[GFN1-xTB (tight binding)] SnGe in Imm2: volume = 28.3 Å³ per atom
[DFT-PBE] SrAl2ZrO6 in Imm2, ε_biax = -0.8% in the (001) plane: volume = 10.5 Å³ per atom
[DFT-PBE] ZrSn3O8 in P-4m2: volume = 14.4 Å³ per atom
[DFT-r2SCAN] Zr2CSi in Pmmn, pressure: 3 GPa: volume = 16.0 Å³ per atom
[DFT-PBEsol] L12 Ni3Fe: volume = 10.6 Å³ per atom [lab value: volume = 11.14 Å³/atom (diffraction)]
[r²SCAN+SOC] Ba3P in P63/mcm: volume = 59.0 Å³ per atom
[MACE-MPA-0 (machine-learned potential)] LaYAl2O6 in Imm2, +0.5% biaxial strain in the (001) plane: volume = 10.9 Å³ per atom
[MACE-MPA-0+D3(BJ) (machine-learned potential)] Al2InGaO6 in P-3m1: volume = 10.3 Å³ per atom